compound; space group; case; functional; result; experiment
cubic perovskite CsCdBr3; Pm-3m; -; HSEsol; formation energy -1.40 eV/atom; CsCdBr3 (P63/mmc): formation enthalpy = -743 kJ/mol (powder, 298.1 K, solution calorimetry)
LiNb₃Br₄; P1̄, No. 2; -; DFT-HSE06; theoretical band gap 1.85 eV; -
Ag₄SO₄; F4̄3m, No. 216; -; r2SCAN+D4; density 5.54 g/cm³; -
Na₃TlPb₄; I4₁22, No. 98; -; DFT-r2SCAN; theoretical band gap 0.00 eV; -
LiMnPO₄; Cmcm, No. 63; -; DFT-PBE; formation energy -2.07 eV/atom; -
LuCuS₂; Pnma, No. 62; gap: HSE06, wavelength: 589, thickness: 500; r2SCAN+rVV10 with independent particles and HSE06's gap; electronic permittivity by independent particles 6.86; -
Pt2SnSi; Pmmn; compare: mixture; DFT-PBEsol; "volume in PBEsol 17.74 Å³ per atom; formation energy in PBEsol -0.628 eV per atom"; -
MnCrO4; C2/m; -; r2SCAN+rVV10; net magnetic moment 0.83 μB/atom; Mn0.5Cr0.5O2 (alloy, orthorhombically distorted rutile, CaCl2 type, Pnnm): saturation moment per atom = 0.107 μB
V₂WI₁₂; P3̄1m, No. 162; -; r2SCAN+rVV10; "largest atomic moment 1.97 μB; magnetisation 0.00 T"; -
NaCrTiO₄; P2₁/m, No. 11; -; DFT-r2SCAN; volume 12.0 Å³/atom; -
TaIrAs; Pnma, No. 62; -; DFT-r2SCAN; formation energy -0.31 eV/atom; -
MgAl₂GeO₆; R3, No. 146; -; DFT-r2SCAN; "shear modulus 137 GPa; Young's modulus 341 GPa"; -